{"compound": "CsAsH2", "space_group": "Cm", "method": "PBEsol", "ΔHf [eV per atom]": -0.24}
{"compound": "K2HfCl2I4", "space_group": "C2/m", "method": "PBEsol", "ΔHf [eV per atom]": -1.59}
{"compound": "PbZrO4", "space_group": "Cmmm", "method": "SevenNet-l3i5 (machine-learned potential)", "ΔHf [eV per atom]": -2.04}
{"compound": "SnHf3Zn4O12", "space_group": "P-1", "method": "MACE-MPA-0 (machine-learned potential)", "ΔHf [eV per atom]": -2.47}
{"compound": "CaSbO2Cl", "space_group": "P21/m", "method": "SevenNet-0 (machine-learned potential)", "ΔHf [eV per atom]": -2.14}
{"compound": "MoTi3C3N", "space_group": "Amm2", "method": "WC", "remark": "doubtful: it includes the strain energy of another functional's geometry", "ΔHf [eV per atom]": -1.08}
{"compound": "CaSr2BN3", "space_group": "P4/mmm", "method": "SevenNet-l3i5 (machine-learned potential)", "ΔHf [eV per atom]": -0.99}
{"compound": "ZrTeHCl", "space_group": "R3m", "method": "r2SCAN", "remark": "doubtful: it includes the strain energy of another functional's geometry", "ΔHf [eV per atom]": -1.26}
{"compound": "AlRhSr2", "space_group": "R3m", "method": "PBEsol", "ΔHf [eV per atom]": -0.40}
{"compound": "MoWNbC3", "space_group": "Amm2", "method": "LDA", "remark": "doubtful: it includes the strain energy of another functional's geometry", "ΔHf [eV per atom]": -0.20}
{"compound": "CuAu", "space_group": "I41/amd", "method": "r²SCAN+D3(BJ)-ATM", "ΔHf [eV per atom]": -0.02, "experiment": "CuAu (phase not stated): formation enthalpy = -4.46 kcal/mol, or -0.0967 eV/atom (298.15 K)"}
{"compound": "HgSnS", "space_group": "Pmn21", "method": "PBEsol", "ΔHf [eV per atom]": -0.26}
{"compound": "ordered Mg3Ga0.5Al0.5", "space_group": "P4/mmm", "method": "optB88-vdW", "ΔHf [eV per atom]": -0.06}
{"compound": "Mg3Sn3Se5Te", "space_group": "P3m1", "method": "PBEsol", "ΔHf [eV per atom]": -0.60}
{"compound": "Ru3Zr2Si", "space_group": "R-3m", "method": "r2SCAN", "ΔHf [eV per atom]": -0.63}
{"compound": "ordered GaP0.25Sb0.75", "space_group": "R3m", "method": "HSE06", "ΔHf [eV per atom]": -0.25}
{"compound": "AgCd5Pd2", "space_group": "Cmmm", "method": "r2SCAN", "ΔHf [eV per atom]": -0.25}
{"compound": "LuAl2N3", "space_group": "Imm2", "method": "r²SCAN+rVV10", "ΔHf [eV per atom]": -1.61}
{"compound": "Nb2W2MoC5", "space_group": "P3m1", "method": "WC", "remark": "doubtful: it includes the strain energy of another functional's geometry", "ΔHf [eV per atom]": -0.22}
{"compound": "ordered Ta0.5Nb0.5B2", "space_group": "Pmmm", "system": "superlattice, 1/1 stacking", "method": "optB88-vdW", "remark": "doubtful: it includes the strain energy of another functional's geometry", "ΔHf [eV per atom]": -0.65}
{"compound": "monoclinic HfO2", "space_group": "P21/c", "method": "LDA", "remark": "doubtful: it includes the strain energy of another functional's geometry", "ΔHf [eV per atom]": -4.00, "experiment": "formation enthalpy = -1145 kJ/mol (298 K, Barin thermochemical tables)"}
{"compound": "IrScSi3", "space_group": "I4mm", "method": "HSE06", "ΔHf [eV per atom]": -0.71}
{"compound": "MnP-type iridium monosilicide", "method": "MS-B86bl", "remark": "doubtful: it includes the strain energy of another functional's geometry", "ΔHf [eV per atom]": -0.63, "experiment": "formation enthalpy = -133.89 kJ/mol"}
{"compound": "ordered Cd0.2Hg0.8S", "space_group": "Imm2", "method": "r2SCAN", "ΔHf [eV per atom]": -0.35}
{"compound": "Ga2NiSe4", "space_group": "P-42m", "method": "SCAN+rVV10", "ΔHf [eV per atom]": -0.47}
{"compound": "NbTi5C3", "space_group": "P31m", "method": "PBEsol", "ΔHf [eV per atom]": -0.65}
{"compound": "SnAl2MgAs4", "space_group": "I-42m", "method": "optB86b-vdW", "ΔHf [eV per atom]": -0.38}
{"compound": "AlCuPt2", "space_group": "Fm-3m", "method": "PBEsol", "ΔHf [eV per atom]": -0.66}
{"compound": "ordered Mg0.2Hg0.8S", "space_group": "R3m", "method": "LDA", "ΔHf [eV per atom]": -0.53}
{"compound": "ZrHfCO", "space_group": "R3m", "method": "GAM", "ΔHf [eV per atom]": -1.19}
{"compound": "antiperovskite AlSc3C", "method": "SCAN+rVV10", "ΔHf [eV per atom]": -0.71}
{"compound": "RhScLaSi2", "space_group": "I-4m2", "method": "r2SCAN", "ΔHf [eV per atom]": -0.97}